Calculated properties

When H₄La₄S₂SeTe in No. 12 (+2.4% isotropic strain within the (001) plane) is calculated with mBEEF, the calculated bandgap energy is 2.52 eV.

We ran PBEsol on AuMnPt₆ in No. 225 (remark: not the ground state) and found that its lowest zone-center optical phonon frequency (negative if imaginary) is 81.32 cm-1.

When GeNa₂PbSe₄ in No. 8 is calculated with r2SCAN (remark: without LO-TO splitting), the highest optical phonon frequency at Γ is 272 cm-1.

When AgCoInSe₃ in No. 8 is calculated with MACE-MPA-0 (machine-learned potential) (remark: not the ground state), the bulk modulus B is 42 GPa.

We ran HSE06 on α-tungsten semicarbide in No. 164 and found that its formation energy from the elements is 0.05 eV/atom. Experimentally, it has a formation enthalpy of -26.4 kJ/mol (298 K).

When platinum digermanide in No. 58 is calculated with HISS, the calculated bandgap energy is 0.00 eV. Experimentally, it has a band gap of 0 eV (metallic, no gap).

We ran LDA on Y4LiZn in P4/mmm and found that its mean density of states in a window of roughly ±0.2 eV centred on E_F is 1.257 states/eV per atom.

When Hf₂O₇Pb₃ in No. 139 is calculated with r2SCAN, the volume is 14.9 Å³/atom.

When BeCd3Se4 in R3m is calculated with HSE06, the formation energy from the elements is -0.71 eV/atom.

We ran r²SCAN+SOC on AsP₂Ta₂Zr in No. 38 and found that its formation energy from the elements is -0.97 eV/atom.

We ran HSE06 on HfTiCN in P2/m and found that its calculated bandgap energy is 0.00 eV.

We ran HSE06 on CN₄Ti₂V₃ in No. 187 (fixed Ti₂Nb₃CN₄ cell) and found that its mean density of states in a window of roughly ±0.2 eV centred on E_F is 0.267 states/eV per atom, its spin polarisation near the Fermi level is 40.06 % and its maximum site-projected spin moment is 0.469 μB.

When Pb2GeO4 in P1 is calculated with rev-vdW-DF2, the volume is 16.6 Å³/atom.

When HPRbSc in No. 186 is calculated with PBEsol, the calculated E_g^dir is 2.014 eV.

We ran MACE-MPA-0 (machine-learned potential) on AsHgP in No. 160 (remark: doubtful: it relaxed to a cell whose proportions differ from the given one's by over 8%) and found that its C44 is 3.44 GPa and its Poisson's ratio from the Hill-averaged bulk and shear moduli is 0.309.

We ran PBEsol on barium aluminum tantalate in No. 225 (uniaxially strained by +1.5% along [001]) and found that its calculated E_g^dir is 3.534 eV.

We ran optB88-vdW on BiCuSn in No. 216 (remark: without LO-TO splitting) and found that its highest optical phonon frequency at Γ is 101 cm-1.

When Cs3Au3P2 in R-3m is calculated with PET-OMat-S (machine-learned potential) (remark: without LO-TO splitting), the highest optical phonon frequency at Γ is 296 cm-1.

When ReCrB2 in Amm2 is calculated with PBEsol, the bulk modulus B is 351 GPa.

When LiHfPtTl in F-43m is calculated with r²SCAN+rVV10, the volume is 17.1 Å³/atom.

We ran r2SCAN on Ag₃KSe₄Zr in No. 215 and found that its static dielectric constant is 6.2.

When AuLaMgPt in No. 160 is calculated with PET-MAD-S 1.6 (machine-learned potential), the Hill-averaged shear modulus G_H is 29.48 GPa, the Young's modulus (Voigt–Reuss–Hill average) is 78.17 GPa, the C11 is 119.8 GPa, the C12 is 57.75 GPa, the C13 is 55.22 GPa and the C33 is 100.2 GPa.

When HfNiPt₂ in No. 123 is calculated with LDA, the volume is 14.4 Å³/atom.

We ran PBEsol on Ge₇Pb₃Si₄ in No. 160 (remark: without LO-TO splitting) and found that its highest optical phonon frequency at Γ is 369 cm-1.

We ran PBEsol on Ir₂MgSn₂ in No. 164 and found that its mean density of states in a window of roughly ±0.2 eV centred on E_F is 0.403 states/eV per atom, its Hill-averaged shear modulus G_H is 57.10 GPa, its Young's modulus (Voigt–Reuss–Hill average) is 150.7 GPa, its C11 is 198.5 GPa, its C12 is 99.19 GPa and its C13 is 95.38 GPa.

When ceria (CeO2) in Fm-3m (-2.4% biaxial strain in the (001) plane) is calculated with PBEsol, the lowest zone-center optical phonon frequency (negative if imaginary) is 303.2 cm-1, the lattice thermal conductivity (κ_xx + κ_yy + κ_zz)/3 at room temperature is 22.40 W/(m K), the basal-plane (⊥ c) lattice thermal conductivity at room temperature is 22.70 W/(m K), the lattice thermal conductivity κ_L along c at room temperature is 21.78 W/(m K) and the direction-averaged lattice contribution to the thermal conductivity at room temperature with every element isotopically pure is 22.46 W/(m K). As measured, unstrained CeO2 (Fm-3m) has a thermal conductivity of 14.1 W/(m K) (polycrystal, 95% dense, 295 K), a thermal conductivity of 11.5 W/(m K) (ceramic, 311 K, not fully dense, bulk density 6.20 g/cm3, high vacuum apparatus) and a thermal conductivity of 11.7 W/(m K) (320 K, sample density 6.20 g/cm3).

We ran GFN1-xTB (tight binding) on carbon in No. 166 ([11̄00], [0001] shear strain component = +1.2%) (remark: doubtful: the k-mesh, or the interpolation on it, may be too coarse; without LO-TO splitting) and found that its highest optical phonon frequency at Γ is 1516 cm-1. Measurements on unstrained C (diamond, Fd-3m) find a highest zone-centre phonon of 1332 cm⁻¹ (single crystal, T2g, Raman).

We ran r2SCAN on CsLa₂O₄Rb in No. 187 ((0001) in-plane biaxial strain of +3%, no out-of-plane cell relaxation) and found that its average nearest-neighbor distance ⟨d_NN⟩ is 2.667 Å, its min. Rb–1NN distance is 3.075 Å and its longest Rb–neighbour distance in the first coordination sphere is 3.075 Å.

We ran DD-RSH-CAM on GaHf₃In₂Ir₃Mg₃ in No. 44 and found that its calculated bandgap energy is 1.04 eV.

When As₅BGa₂In₂ in No. 119 is calculated with HSE06, the calculated bandgap energy is 0.56 eV.

We ran LDA on RuPt in P4/mmm (+3.6% shear strain between [100] and [001]) and found that its lowest zone-center optical phonon frequency (negative if imaginary) is 154.8 cm-1.

We ran r2SCAN on NaAu2Cl3 in I4/mmm (on the lattice of NaAg2Cl3) and found that its average nearest-neighbor distance ⟨d_NN⟩ is 2.756 Å and its average Au-site bond length (6 nearest neighbors) is 2.775 Å.